{"compound": "MgMnPt2", "space_group": "Pmmm", "system": "uniaxially strained by +2.25% along [110]", "method": "HSE06", "density of states within about 0.4 eV of the Fermi level [states/eV per atom]": 0.205, "highest zone-centre vibration of the computed cell [cm⁻¹]": 294.4, "largest spin moment on one atom [μB]": 4.435, "uniaxial stress, positive in tension [GPa]": 3.276}
{"compound": "Cu4Zr2Se3S3", "space_group": "Cm", "system": "-4.5% biaxial strain in the (001) plane", "method": "GGA-PBEsol", "energy relative to the unstrained cell [meV/atom]": 28.11, "mean in-plane stress, positive in tension [GPa]": -5.528}
{"compound": "TiWSi2", "space_group": "Pmn21", "method": "GGA-PBEsol", "phonon-limited resistivity at 300 K [μΩ cm]": 65}
{"compound": "ordered BaS0.5Se0.5", "space_group": "R-3m", "system": "[0001] axis strained by -2.4%, remaining dimensions unchanged", "method": "r²SCAN", "energy relative to the unstrained cell [meV/atom]": 4.419, "uniaxial stress, positive in tension [GPa]": -1.581}
{"compound": "Y2ScInN4", "space_group": "Cmmm", "system": "+1.2% (001) biaxial strain", "method": "r²SCAN", "remark": "doubtful", "static dielectric constant": 159}
{"compound": "L12 VRh3", "method": "HSE06", "lowest optical phonon at the zone centre (negative if imaginary) [cm⁻¹]": 121.0}
{"compound": "In2Ga3P4Sb", "space_group": "R3m", "system": "-1.6% (0001) biaxial strain", "method": "PET-MAD-S 1.6 (machine-learned potential)", "lowest optical phonon at the zone centre (negative if imaginary) [cm⁻¹]": 38.54}
{"compound": "CsPb2F5", "space_group": "I4/mmm", "system": "+1.6% uniaxial strain along [100]", "method": "GGA-PBEsol", "lowest optical phonon at the zone centre (negative if imaginary) [cm⁻¹]": 44.39, "mean electronic relative permittivity": 3.329, "long-wavelength refractive index (mean over directions)": 1.825}
{"compound": "TiSn2Se6", "space_group": "C2/m", "system": "-2% (001) biaxial strain", "method": "MS1", "theoretical band gap [eV]": 0.0}
{"compound": "Sn4SSeTe2", "space_group": "R3m", "system": "+2.4% (11-20) biaxial strain", "method": "HSE06", "remark": "doubtful: the cells may differ in a second way, such as a distortion that only some of them made, so their differences needn't come from the stated change", "theoretical band gap [eV]": 0.3}
{"compound": "Cd3STe2", "space_group": "Imm2", "system": "-3% (001) biaxial strain", "method": "PET-OMAD-S+D3(BJ) (machine-learned potential)", "energy relative to the unstrained cell [meV/atom]": 7.162, "mean in-plane stress, positive in tension [GPa]": -1.301}
{"compound": "α-rhombohedral B", "system": "uniaxially strained by +2.25% along [11-20]", "method": "r²SCAN0", "theoretical band gap [eV]": 2.9, "observed": "unstrained B (β-B, R-3m): band gap = 1.5 eV"}
{"compound": "ScIr2Ga", "space_group": "Fm-3m", "system": "+2% (110) biaxial strain", "method": "r²SCAN", "density [g/cm³]": 13.49, "mean distance to the nearest neighbour [Å]": 2.677, "shortest distance from Ir to its first shell of neighbours [Å]": 2.674, "longest distance from Ir to its first shell of neighbours [Å]": 2.751, "strain normal to the (110) plane [%]": -1.565}
{"compound": "VPd3", "space_group": "Pm-3m", "method": "SevenNet-0 (machine-learned potential)", "remark": "not the ground state", "longitudinal speed of sound in a polycrystal [km/s]": 4.769, "transverse speed of sound in a polycrystal [km/s]": 2.348, "elastic Debye temperature [K]": 319.2, "observed": "VPd3 (I4/mmm): longitudinal speed of sound = 5.137 km/s (polycrystal, ultrasonic), transverse speed of sound = 2.66 km/s (by ultrasonic measurement, on a polycrystal)"}
{"compound": "Li2ScO6I", "space_group": "R-3", "system": "at 8 GPa", "method": "revTPSS", "volume [Å³/atom]": 10}
{"compound": "La4IrIn3", "space_group": "Pmm2", "method": "HSE12s", "theoretical band gap [eV]": 0.0}